{"compound": "Pt6AgIn intermetallic", "space_group": "#123", "system": "point defect Mg_Ag, substituted fraction x = 1/4", "method": "PBEsol", "DOS within ~0.4 eV of EF [states/eV per atom]": 0.812}
{"compound": "RbInW2O8", "space_group": "P-3m1", "system": "V substituting for W, 1 in 6", "method": "r²SCAN", "cell parameter a [Å]": 5.853, "length of lattice vector c [Å]": 7.601, "doped-site bond distance d_avg, averaged over the 4 nearest neighbours [Å]": 1.704, "ΔV/V (per-atom volumes) [%]": -0.467}
{"compound": "MgZn2SSe2", "space_group": "I-4m2", "system": "neutral S-on-Mg antisite, 54-atom cell, from the pure elements", "method": "r²SCAN", "defect formation enthalpy ΔHf [eV]": 4.78}
{"compound": "magnesium palladium copper oxide (MgPdCuO4)", "space_group": "#74", "method": "PBEsol", "largest local spin magnetic moment μ_spin [Bohr magnetons]": 0.589}
{"compound": "TiNbAl intermetallic", "space_group": "#194", "system": "(11-20) surface plane, 9.2 Å thick film", "method": "MACE-MPA-0 (machine-learned potential)", "surface energy per unit area [J/m^2]": 1.80}
{"compound": "beta-manganese(II) pyrovanadate", "expt.": "Mn2V2O7 (alpha, triclinic, P-1): ordered moment 5.19 μB (single crystal, for Mn, 4 K, single-crystal neutron diffraction refinement)", "method": "r²SCAN", "largest local spin magnetic moment μ_spin [Bohr magnetons]": 4.162}
{"compound": "Ni4CuIn intermetallic", "space_group": "#216", "system": "point defect N_i (q = 0), 24 atoms per supercell", "method": "r²SCAN", "remark": "not the ground state; doubtful", "DOS within ~0.4 eV of EF [states/eV per atom]": 0.910}
{"compound": "magnesium aluminum boride (Mg3AlB8)", "space_group": "#191", "system": "point defect H_i (q = 0), 48 atoms per supercell", "method": "r2SCAN+D4", "DOS within ~0.4 eV of EF [states/eV per atom]": 0.153}